Calculated properties

SrGaGeH in P3m1, under biaxial strain of +1% in the (10$\bar{1}$0) plane by PET-OMat-S+D3(BJ) (machine-learned potential) -> volume 19.0 Å3/atom
CsSbSe$_2$ in P2/c by WC -> orientationally averaged effective hole mass (harmonic average) 1.705 m0
NiCu$_4$ in R$\bar{3}$m by r2SCAN -> volume 11.2 Å3/atom
Be$_2$TaVC$_2$ in P$\bar{6}$m2 by MACE-MPA-0 (machine-learned potential) -> volume 8.5 Å3/atom
diamond cubic Si in Fd-3m by rSCAN -> computed E$_g$ (direct) 2.742 eV; vs measured: smallest direct gap 3.5 eV (single crystal, approximate)
Zn2AsBr in P3m1, #156 by LDA -> volume 24.0 Å3/atom
beta-Ge3N4 in P63/m by PBE+D3 -> computed band gap 2.25 eV
SbAlO$_3$ in P4mm, pressurized to 1 GPa by LDA -> orientationally averaged effective hole mass (harmonic average) 0.410 m0
hexagonal close-packed Ru, under biaxial strain of -1% in the (0001) plane by GFN1-xTB (tight binding) -> volume 13.8 Å3/atom; vs measured: unstrained Ru (P63/mmc): volume 13.55 Å³/atom (diffraction)
GeSnC in P3m1 by PBE -> DOS near E$_F$ (about ±0.2 eV) 0.396 states/eV per atom
α-Ga$_2$O$_3$, under biaxial strain of -0.5% in the (0001) plane by PBE -> strain perpendicular to the (0001) plane 0.356 %
Na$_3$ScAs$_2$ in Cmmm, pressurized to 2 GPa by PBEsol -> volume 27.3 Å3/atom
hexagonal WSi2 in P6422 by PBE -> formation energy -0.27 eV atom⁻¹; vs measured: WSi2 (MoSi2-type, C11b, I4/mmm): formation enthalpy -92 kJ/mol (298 K)
InGaP2 in Cm by GFN1-xTB (tight binding) -> volume 24.0 Å3/atom
Pt$_2$Se$_3$Te in P$\bar{3}$m1, under biaxial strain of +1% in the (0001) plane by r²SCAN+D3(BJ) -> cell length a 3.861 angstrom, lattice parameter c 20.09 angstrom, mass per unit volume 9.664 g/cm^3, average nearest-neighbor distance 2.574 angstrom, min. Pt–1NN distance 2.545 angstrom, longest Pt bond length in the first coordination shell 2.657 angstrom
CoPS$_3$ in C2/m by rVV10 -> DOS near E$_F$ (about ±0.2 eV) 0.321 states/eV per atom, near-E$_F$ spin polarization 94.35 %, maximum site-projected spin moment 0.834 μB; vs measured: ordered moment 3.36 μB (monoclinic layered, single crystal, for Co, 4 K, single-crystal neutron diffraction)
HfZrTi$_2$S$_8$ in P2/m by SCAN -> orientationally averaged effective hole mass (harmonic average) 0.656 m0
ZnTiO$_2$Cl$_2$ in Pmm2 by vdW-DF-cx -> orientationally averaged effective hole mass (harmonic average) 2.270 m0
TiSn$_3$S$_6$Se$_2$ in Cm by PBEsol (remark: doubtful: the gap is so narrow that the bands may be crossed or inverted) -> computed band gap 0.14 eV
Li$_2$PbHfSe$_4$ in Pmm2, pressurized to 1 GPa by WC -> computed band gap 0.31 eV
NbSiC$_2$ in R3m by PET-MAD-S 1.6 (machine-learned potential) -> modulus of rigidity (Hill average) 96.29 GPa, Hill Young's modulus E$_H$ 248.3 GPa, c$_{11}$ 347.5 GPa, c$_{12}$ 72.88 GPa, c$_{13}$ 138.9 GPa, c$_{33}$ 386.8 GPa
Mg$_4$S$_2$SeTe in Cmmm by PBE -> orientationally averaged effective hole mass (harmonic average) 0.342 m0
w-BN in P6$_3$mc, +2.4% axial strain in the [1$\bar{1}$00] direction by PBE -> cell length a 2.599 angstrom, lattice parameter c 4.220 angstrom, mass per unit volume 3.383 g/cm^3, average nearest-neighbor distance 1.574 angstrom, min. B–1NN distance 1.574 angstrom, longest B bond length in the first coordination shell 1.598 angstrom; vs measured: unstrained BN (wurtzite, P63mc): a = 2.55 Å (300 K), density 3.48 g/cm³ (300 K)
Ir$_5$Co$_3$Al$_8$ in Pmmm by PBEsol -> DOS near E$_F$ (about ±0.4 eV) 0.273 states/eV per atom, near-E$_F$ spin polarization 13.17 %, maximum site-projected spin moment 0.386 μB
BaSr$_2$Sn$_3$O$_9$ in P4/mmm, under biaxial strain of +1.6% in the (001) plane by HSE06@PBE -> computed band gap 2.63 eV
Nb$_2$AsP in Cm by revPBE -> DOS near E$_F$ (about ±0.4 eV) 0.295 states/eV per atom
Ru$_2$CoIrSi$_8$ in R3m, pressurized to 3 GPa by PBEsol -> (V − V$_0$)/V$_0$ -1.559 %
NaFeP$_2$O$_7$ in P2$_1$ by r2SCAN -> magnetization M 0.00 Bohr magnetons per atom
corundum-type In2O3 in R-3c, +1% biaxial strain in the (11-20) plane by PBEsol -> computed E$_g$ (direct) 1.053 eV; vs measured: unstrained In2O3 (cubic bixbyite, Ia-3): band gap 2.9 eV
SnSeTe in Pm by PBE+D3(BJ) -> mass per unit volume 6.484 g/cm^3, average nearest-neighbor distance 2.832 angstrom, cell length a 6.927 angstrom, lattice parameter b 3.994 angstrom, lattice parameter c 12.24 angstrom, cell angle beta (conventional cell) 100.4 degrees
Ir$_2$Ni$_2$SiGe$_3$ in Pm by PET-OMat-S (machine-learned potential) -> volume 14.4 Å3/atom
GaNbSe$_4$ in P2/m, under biaxial strain of +0.8% in the (100) plane by PBE+D3(BJ) -> cell length a 5.753 angstrom, lattice parameter b 3.534 angstrom, lattice parameter c 6.565 angstrom, mass per unit volume 5.956 g/cm^3, average nearest-neighbor distance 2.561 angstrom, min. Ga–1NN distance 2.537 angstrom